First-principles data

Within PBE+D3(BJ), ordered AlSe0.75S0.25 (space group P3m1, #156) is found to have a lattice parameter a of 3.684 angstrom, a c-axis lattice parameter of 16.12 angstrom, a density of 3.303 g/cc, a ⟨dNN⟩ of 2.418 angstrom, a smallest first-neighbour distance of selenium of 2.439 angstrom and a longest Se bond length in the first coordination shell of 2.440 angstrom.
Within PBEsol, β-quartz SiO2 (ε_biax = -0.8% in the (0001) plane) is found to have a lattice parameter a of 5.045 angstrom, a c-axis lattice parameter of 5.620 angstrom, a density of 2.416 g/cc, a ⟨dNN⟩ of 1.615 angstrom, a smallest first-neighbour distance of silicon of 1.615 angstrom and a longest Si bond length in the first coordination shell of 1.615 angstrom. Experimentally, unstrained SiO2 (high quartz (hexagonal, called α in source), P6222) has a density of 2.533 g/cm³ (high-temperature form). Experimentally, unstrained SiO2 (β-quartz, P6422) has a = 4.99, c = 5.45 Å (high-temperature form).
Mn6O5F7 (space group C2, #5) was studied in PBE+U, where its lattice parameter a equals 9.527 angstrom, its cell parameter along the b axis equals 6.348 angstrom, its c-axis lattice parameter equals 7.946 angstrom and its interaxial angle β in the conventional cell equals 116.0 degrees.
ZrTi4N5 (space group R-3m) (+0.8% biaxial strain in the (10-10) plane) was studied in PBE, where its lattice parameter a equals 3.051 angstrom, its c-axis lattice parameter equals 37.74 angstrom, its density equals 5.736 g/cc, its ⟨dNN⟩ equals 2.147 angstrom, its smallest first-neighbour distance of zirconium equals 2.261 angstrom and its longest Zr bond length in the first coordination shell equals 2.268 angstrom.
Within r2SCAN, ordered Zr0.5Ti0.5O2 (space group Pmmm, #47) (uniaxial strain ∥ [001]: -1%) is found to have a lattice parameter a of 3.137 angstrom, a cell parameter along the b axis of 6.683 angstrom, a c-axis lattice parameter of 6.662 angstrom, a density of 4.829 g/cc, a ⟨dNN⟩ of 2.004 angstrom and a smallest first-neighbour distance of zirconium of 2.027 angstrom. When unstrained Zr0.5Ti0.5O2 (orthorhombic, Pbcn) is measured, the density is 5.15 g/cm³ (theoretical density from unit cell).
Tl3AsSe2S (space group Cm, #8) (at 4 GPa) was studied in PBEsol, where its lattice parameter a equals 7.006 angstrom, its cell parameter along the b axis equals 9.245 angstrom, its c-axis lattice parameter equals 5.871 angstrom, its density equals 8.604 g/cc, its ⟨dNN⟩ equals 2.616 angstrom and its smallest first-neighbour distance of selenium equals 2.414 angstrom.
CrNiHgZn (space group P4mm, #99) (at 8 GPa) was studied in PBEsol, where its lattice parameter a equals 3.050 angstrom, its c-axis lattice parameter equals 5.889 angstrom, its density equals 11.41 g/cc, its ⟨dNN⟩ equals 2.542 angstrom and its average Ni-site bond length (9 nearest neighbors) equals 2.568 angstrom.
Hf3Ge2 (space group P4/mbm, #127) was studied in r2SCAN, where its lattice parameter a equals 7.115 angstrom, its c-axis lattice parameter equals 3.702 angstrom, its density equals 12.06 g/cc, its ⟨dNN⟩ equals 2.701 angstrom, its smallest first-neighbour distance of hafnium equals 2.729 angstrom and its longest Hf bond length in the first coordination shell equals 2.843 angstrom. Experimentally, it has a = 7.06, c = 3.72 Å (U3Si2 type).
Al3As2Sb (space group I-4m2, #119) (ε_biax = +1% in the (001) plane) was studied in PBE, where its lattice parameter a equals 4.214 angstrom, its c-axis lattice parameter equals 17.48 angstrom, its density equals 3.773 g/cc, its ⟨dNN⟩ equals 2.540 angstrom, its smallest first-neighbour distance of antimony equals 2.652 angstrom and its longest Sb bond length in the first coordination shell equals 2.652 angstrom.
Mg4CdZnO6 (space group P2/m, #10) (at 16 GPa) was studied in PBEsol, where its lattice parameter a equals 5.136 angstrom, its cell parameter along the b axis equals 2.958 angstrom, its c-axis lattice parameter equals 7.311 angstrom, its density equals 5.547 g/cc, its ⟨dNN⟩ equals 2.058 angstrom and its smallest first-neighbour distance of zinc equals 2.129 angstrom.
Within r2SCAN, La2ScAlO6 (space group P4/mmm) is found to have a lattice parameter a of 3.946 angstrom, a c-axis lattice parameter of 7.758 angstrom, a density of 6.126 g/cc and a ⟨dNN⟩ of 2.075 angstrom.
Ca2SbPO6 (space group Fm-3m) was studied in PBE, where its lattice parameter a equals 7.880 angstrom, its density equals 4.464 g/cc and its ⟨dNN⟩ equals 1.994 angstrom.
M'-YTaO4 (space group P2/c) (+3% biaxial strain in the (100) plane) was studied in PBEsol, where its lattice parameter a equals 5.004 angstrom, its cell parameter along the b axis equals 5.584 angstrom, its c-axis lattice parameter equals 5.445 angstrom, its density equals 7.340 g/cc, its ⟨dNN⟩ equals 1.987 angstrom and its smallest first-neighbour distance of oxygen equals 1.879 angstrom. Measurements on YTaO4 (M' monoclinic, P2/c) find a density of 7.55 g/cm³ (lightly doped phosphor). Measurements on YTaO4 (P2/c) find a = 5.108 Å (powder XRD, on the paper's own axes).
Hf2ZrTiO8 (space group Cmmm, #65) (ε_biax = +1.2% in the (010) plane) was studied in PBEsol, where its lattice parameter a equals 6.818 angstrom, its cell parameter along the b axis equals 6.704 angstrom, its c-axis lattice parameter equals 6.379 angstrom, its density equals 7.109 g/cc, its ⟨dNN⟩ equals 2.025 angstrom and its smallest first-neighbour distance of zirconium equals 2.066 angstrom.
Within rev-vdW-DF2, Ge2As2Te5 (space group P-3m1, #164) (ε_biax = +1.6% in the (0001) plane) is found to have a lattice parameter a of 4.215 angstrom, a c-axis lattice parameter of 16.39 angstrom, a density of 6.144 g/cc, a ⟨dNN⟩ of 2.934 angstrom, a smallest first-neighbour distance of arsenic of 2.875 angstrom and a longest As bond length in the first coordination shell of 3.045 angstrom. Experiment gives unstrained Ge2As2Te5 (trigonal, P-3m1) a = 4.084, c = 17.01 Å and a density of 6.3 g/cm³ (X-ray density).
In2PCl (space group P-6m2, #187) was studied in rev-vdW-DF2, where its lattice parameter a equals 4.182 angstrom, its c-axis lattice parameter equals 17.83 angstrom, its density equals 3.640 g/cc and its ⟨dNN⟩ equals 2.666 angstrom.
FeNi2B3 (space group C2/m, #12) was studied in PBE, where its lattice parameter a equals 7.355 angstrom, its cell parameter along the b axis equals 2.891 angstrom, its c-axis lattice parameter equals 9.043 angstrom, its density equals 7.105 g/cc, its ⟨dNN⟩ equals 1.957 angstrom and its interaxial angle β in the conventional cell equals 90.01 degrees.
Within PBEsol, GaAl2Sb3 (space group P3m1, #156) (at 3 GPa) is found to have a lattice parameter a of 4.278 angstrom, a c-axis lattice parameter of 10.47 angstrom, a density of 4.892 g/cc, a ⟨dNN⟩ of 2.615 angstrom, a smallest first-neighbour distance of aluminum of 2.620 angstrom and a longest Al bond length in the first coordination shell of 2.629 angstrom.
HfTa3O8 (space group Pmmm, #47) (uniaxial strain ∥ [010]: -4.5%) was studied in PBEsol, where its lattice parameter a equals 3.079 angstrom, its cell parameter along the b axis equals 6.585 angstrom, its c-axis lattice parameter equals 6.894 angstrom, its density equals 10.09 g/cc, its ⟨dNN⟩ equals 2.000 angstrom and its smallest first-neighbour distance of oxygen equals 1.959 angstrom.
MnZn (space group Pm-3m, #221) was studied in PBEsol, where its lattice parameter a equals 2.940 angstrom, its density equals 7.858 g/cc, its ⟨dNN⟩ equals 2.547 angstrom, its smallest first-neighbour distance of zinc equals 2.547 angstrom and its longest Zn bond length in the first coordination shell equals 2.547 angstrom. In the lab, it shows a = 3.07 Å (diffraction).
Within r2SCAN, Si2GeO6 (space group C222, #21) (at 5 GPa) is found to have a lattice parameter a of 5.063 angstrom, a cell parameter along the b axis of 8.833 angstrom, a c-axis lattice parameter of 5.624 angstrom, a density of 2.968 g/cc, a ⟨dNN⟩ of 1.610 angstrom and a smallest first-neighbour distance of silicon of 1.593 angstrom.
IrCo2Ga3 (space group P4/mmm, #123) (at 6 GPa) was studied in PBEsol, where its lattice parameter a equals 2.898 angstrom, its c-axis lattice parameter equals 8.532 angstrom, its density equals 12.03 g/cc, its ⟨dNN⟩ equals 2.471 angstrom, its smallest first-neighbour distance of gallium equals 2.445 angstrom and its longest Ga bond length in the first coordination shell equals 3.138 angstrom.
Within LDA, LiPt4Au2Cd (space group Pmmm) (-1.2% biaxial strain in the (001) plane) is found to have a lattice parameter a of 2.741 angstrom, a cell parameter along the b axis of 5.444 angstrom, a c-axis lattice parameter of 8.165 angstrom, a density of 17.64 g/cc, a ⟨dNN⟩ of 2.695 angstrom and a smallest first-neighbour distance of platinum of 2.667 angstrom.
Within PBEsol, LaCuS2 (space group P2_1/c, #14) is found to have a lattice parameter a of 6.493 angstrom, a cell parameter along the b axis of 7.226 angstrom, a c-axis lattice parameter of 6.820 angstrom, a density of 5.587 g/cc, a ⟨dNN⟩ of 2.442 angstrom and an interaxial angle β in the conventional cell of 97.89 degrees. Experiment gives LaCuS2 (P21/c) a = 6.619, b = 7.31, c = 6.926 Å (diffraction, on the paper's own axes) and a density of 5.29 g/cm³ (monoclinic, single crystal, directly measured density).